1. BaMg2S3 (Immm): DD-RSH-CAM calculated minimum direct energy gap 3.887 eV
2. SrCaCd (No. 129): r²SCAN calculated density 3.533 g/cc, ⟨d<sub>NN</sub>⟩ 3.378 Å, unit-cell edge length a 5.042 Å, c lattice constant 8.878 Å, ⟨d⟩ from the Cd site to its 9 NNs 3.517 Å
3. YCuSn (No. 186), fixed YAuSn cell: SCAN+rVV10 N(E) within ~0.2 eV of E<sub>F</sub> 0.138 states/eV per atom
4. Pd<sub>5</sub>GeP (No. 123): PBEsol wavenumber of the lowest-lying optical phonon at the Brillouin zone centre (negative if imaginary) 80.01 cm^-1
5. magnesium wolframate (MgWO<sub>4</sub>) (No. 15): rVV10 V/N 12.1 Å³ per atom [observed: MgWO4 (P2/c): volume 10.98 Å³/atom (diffraction)]
6. CoMn (No. 221): PBEsol V/N 11.1 Å³ per atom
7. CrFe4 (I4/mmm): PET-OMat-S (machine-learned potential) E<sub>form</sub> 0.04 eV atom⁻¹
8. RbTaF<sub>3</sub> (No. 221), -2.25% biaxial (001) strain at constant perpendicular cell length: r2SCAN+SOC N(E) within ~0.2 eV of E<sub>F</sub> 0.940 states/eV per atom, E(ε) − E(0) 10.09 meV per atom, mean in-plane normal stress in the tension-positive convention -4.938 GPa
9. AlNi<sub>2</sub> (No. 139): MS-PBEl N(E) within ~0.2 eV of E<sub>F</sub> 0.640 states/eV per atom, average v<sub>F</sub> 3.720 10⁵ m/s
10. ordered Ba<sub>0.5</sub>Ca<sub>0.5</sub>S (No. 166), (0001)-plane biaxial strain: +1.6%: DD-r2SCANH calculated bandgap energy 3.80 eV
11. WAlO<sub>4</sub> (No. 65), (001)-plane biaxial strain: +1%: r2SCAN-L V/N 10.1 Å³ per atom [observed: unstrained WAlO4 (C2/m): volume 9.78 Å³/atom (diffraction)]
12. GeHfN2O (Cm): PBEsol wavenumber of the lowest-lying optical phonon at the Brillouin zone centre (negative if imaginary) 88.69 cm^-1, relative permittivity ε<sub>r</sub> (electronic contribution, averaged over directions) 4.225, mean phonon thermal conductivity κ<sub>ph</sub> at a temperature of 300 K 7.262 W/m·K, mean phonon thermal conductivity κ<sub>ph</sub> at 300 K, excluding phonon-isotope scattering 7.302 W/m·K, directionally averaged long-wavelength refractive index 2.055
13. MgCd2BeSSe3 (Pm): HSE06 V/N 24.2 Å³ per atom
14. Y<sub>2</sub>InCu<sub>3</sub> (No. 99): r²SCAN ρλ product along [001] 26.22 10⁻¹⁶ Ω m²
15. CaO2 (Immm): PET-MAD-S 1.6 (machine-learned potential) mean phonon thermal conductivity κ<sub>ph</sub> at a temperature of 300 K 12.03 W/m·K, mean phonon thermal conductivity κ<sub>ph</sub> at 300 K, excluding phonon-isotope scattering 12.15 W/m·K
16. Zr<sub>4</sub>C<sub>3</sub>O (No. 65): r²SCAN room-temperature resistivity 17.6 μΩ·cm